{"compound": "CeMo2CSi2", "space_group": "#123", "system": "Si-site As, 1 in 8", "method": "r²SCAN", "unit-cell parameter a [angstrom]": 4.215, "cell length c [angstrom]": 5.349, "average of the 5 shortest interatomic distances from the doping site [angstrom]": 2.597, "change in average atomic volume [%]": 0.418}
{"compound": "Ti5Ga3", "space_group": "C2/c", "method": "vdW-DF-C09", "electronic DOS in a window of about ±0.4 eV centered on the Fermi energy [states/eV per atom]": 1.118, "spin polarization near the Fermi level [%]": -4.76, "highest spin magnetic moment among all atomic sites [μB]": 0.359}
{"compound": "Ba2IrO3", "space_group": "#71", "system": "(100) surface, 7.7 Å film", "method": "r²SCAN", "surface formation energy [J m-2]": 1.18}
{"compound": "TiNbCo2Pt2Al2", "space_group": "#21", "method": "PBEsol+DMFT", "maximum dynamically screened moment of a d shell in the paramagnetic state [μB]": 0.488, "max. instantaneous d moment [μB]": 1.713, "quasiparticle mass renormalisation": 1.601}
{"compound": "Nb3MoCN2", "space_group": "#71", "system": "(100) surface, 10.9 Å film", "method": "HSE", "remark": "doubtful: it includes the strain energy of another functional's geometry", "surface formation energy [J m-2]": 1.75}
{"compound": "Nb5Ru", "space_group": "#12", "method": "HSE", "electronic DOS in a window of about ±0.4 eV centered on the Fermi energy [states/eV per atom]": 0.675}
{"compound": "NaBa2Sr2Ta3O12", "space_group": "#69", "method": "vdW-DF-C09", "remark": "doubtful: it includes the strain energy of another functional's geometry", "ΔEf [eV atom⁻¹]": -3.22}
{"compound": "ScMo2Al4", "space_group": "#139", "system": "neutral Mo vacancy defect, 28-atom cell, from the pure elements", "method": "vdW-DF", "remark": "doubtful: it includes the strain energy of another functional's geometry", "defect formation energy [eV]": 1.47}
{"compound": "AlCl3", "space_group": "#148", "system": "two-dimensional structure, 2 layers", "method": "r²SCAN+rVV10", "conduction band minimum below the vacuum level [eV]": 2.08}
{"compound": "TiCu2Al", "space_group": "#225", "system": "Cu-site Pt, 1 in 16", "method": "GGA-PBEsol", "remark": "doubtful", "substitution energy E_sub [eV]": -1.59}
{"compound": "Li3TaO4", "space_group": "#217", "system": "neutral O vacancy defect (next to 5 Li and 1 Ta), 32-atom cell, from the pure elements", "method": "SevenNet-l3i5 (machine-learned potential)", "defect formation energy [eV]": 6.62}
{"compound": "Co3PdPtNi3", "space_group": "#69", "method": "r²SCAN", "atomic volume [Å³/atom]": 12.0}
{"compound": "GeS", "space_group": "#186", "system": "two-dimensional structure, 1 layer", "method": "rVV10", "remark": "doubtful", "ionisation energy [eV]": 6.70, "observed": "GeS (orthorhombic (GeS-type, Pnma)): ionisation energy 5.7 eV (photoemission)"}
{"compound": "SrOs2O6", "space_group": "#162", "method": "GGA-PBEsol", "atomic volume [Å³/atom]": 13.7}
{"compound": "PtNi2", "space_group": "#12", "system": "(010) surface, 5.5 Å film", "method": "r²SCAN", "total magnetic moment per atom [Bohr magnetons per atom]": 0.72}
{"compound": "Cu2CdGeS3Se", "space_group": "Cm", "system": "(010) surface, 7.8 Å film", "method": "HSE", "mean nearest-neighbour (NN) spacing [angstrom]": 2.263, "separation of the film's two opposite outermost atomic planes [angstrom]": 8.010, "minimum distance between any two atoms [angstrom]": 2.146}